Calculated properties

With r2SCAN, we obtain for W<sub>3</sub>Cr<sub>2</sub> (P4/mmm) a volume per atom of 14 A^3/atom.
Calculations on Rb<sub>2</sub>GeClIBr<sub>2</sub> (Immm) with PET-MAD-S 1.6 (machine-learned potential) yield a volume per atom of 38 A^3/atom.
With r2SCAN, we obtain for CsNiI3 (P63/mmc) (remark: not the ground state) a volume per atom of 39 A^3/atom. As measured, it has a volume of 36.41 Å³/atom (100 K, diffraction).
Calculations on Ba2PdPH (P21/m) with PET-OMAD-S (machine-learned potential) yield a volume per atom of 25 A^3/atom.
Calculations on BeHg<sub>2</sub>Te<sub>3</sub> (Cmc2<sub>1</sub>) with PBEsol yield a volume per atom of 29 A^3/atom.
With MACE-MPA-0 (machine-learned potential), we obtain for MgAs<sub>2</sub> (Pna2<sub>1</sub>) a volume per atom of 28 A^3/atom.
With r2SCAN+D3(BJ), we obtain for HfZr2TiS8 (Pm) a volume per atom of 22 A^3/atom.
With PBEsol, we obtain for FeGa<sub>2</sub>Al<sub>6</sub> (P-62m) a volume per atom of 15 A^3/atom.